First-principles data

* Cd2SnO4 in Pbam, Li substituting for Cd, 1 in 8: r²SCAN+rVV10 calculated widest gap near the Fermi level 1.219 eV, calculated gap between filled and empty levels 0.000 eV
* wolframite-type magnesium molybdate, point defect Mn(Mo), 1 out of 4: B3LYP (remark: doubtful) calculated widest gap near the Fermi level 2.125 eV; vs experimental value: undoped MgMoO4 (C2/m): band gap = 4.97 eV (single crystal, optical absorption edge)
* K3B6O10Cl in R3m, Cs substituting for K, 1 in 9: B3LYP (remark: doubtful: the cell isn't fully relaxed) calculated widest gap near the Fermi level 7.076 eV, calculated gap between filled and empty levels 7.076 eV
* HfPt3S2Se6 in Cm, No. 8, neutral point defect Se(S) (next to 1 Hf and 2 Pt), simulation box of 24 atoms: r²SCAN+D3(BJ) calculated widest gap near the Fermi level 0.294 eV, calculated gap between filled and empty levels 0.294 eV
* thortveitite-type indium germanate, point defect Ru(In), 1 out of 6: r²SCAN calculated widest gap near the Fermi level 1.325 eV, calculated gap between filled and empty levels 0.377 eV; vs experimental value: undoped In2Ge2O7 (C2/m): band gap = 4.43 eV
* Rb4K2Fe2O5 in Cm, In substituting for Fe (site 1 of 2), 1 in 4: DSH (remark: doubtful) calculated widest gap near the Fermi level 1.400 eV
* LiV3O8 in P21/m, Ge substituting for V (5-fold site), 1 in 12: HSE06 calculated widest gap near the Fermi level 2.382 eV, calculated gap between filled and empty levels 2.382 eV, net spin moment of the cell 1 μB, largest spin moment on one atom 0.814 μB
* Tl2SeBr6 in I4/m, No. 87, neutral point defect V(Se), simulation box of 36 atoms: DSH calculated widest gap near the Fermi level 2.633 eV, calculated gap between filled and empty levels 2.633 eV
* CuGaSnSe4 in I-4, No. 82, neutral point defect V(Se), simulation box of 35 atoms: vdW-DF3-opt1 calculated widest gap near the Fermi level 0.652 eV, calculated gap between filled and empty levels 0.652 eV; vs experimental value: undoped CuGaSnSe4 (tetragonal): band gap = 1.42 eV
* HfTiSSe3, Ga substituting for Ti in a sheet, 1 in 6: r²SCAN+D3(BJ)-ATM calculated widest gap near the Fermi level 0.526 eV, calculated gap between filled and empty levels 0.000 eV
* K5AuO2Te in P4/mmm, No. 123: HSE06 calculated widest gap near the Fermi level 2.447 eV, calculated gap between filled and empty levels 2.447 eV
* MgZn7O8 in R3m, No. 160, point defect Ga(Zn) (site 1 of 7), 1 out of 21: HSE06 (remark: doubtful) calculated widest gap near the Fermi level 1.195 eV
* scheelite calcium tungsten oxide, point defect Sn(Ca), Sn doping level: 25%: HSE06 calculated widest gap near the Fermi level 4.076 eV, calculated gap between filled and empty levels 4.076 eV
* KNa2YCl6 in R3, No. 146, neutral point defect Y(Na) (site 2 of 2), simulation box of 30 atoms: HSE06 calculated widest gap near the Fermi level 5.476 eV, calculated gap between filled and empty levels 0.557 eV
* Ag2BiO3 in Pnn2, Zn substituting for Ag (3-fold site), 1 in 8: HSE06 calculated widest gap near the Fermi level 1.294 eV, calculated gap between filled and empty levels 0.660 eV, net spin moment of the cell 1 μB, largest spin moment on one atom 0.177 μB; vs experimental value: undoped Ag2BiO3 (orthorhombic Pnn2): band gap = 1.25 eV (ceramic, spectroscopic ellipsometry)
* K2NaYI6 in R3, Br substituting for I (site 2 of 2), 1 in 18: r²SCAN calculated widest gap near the Fermi level 3.884 eV, calculated gap between filled and empty levels 3.884 eV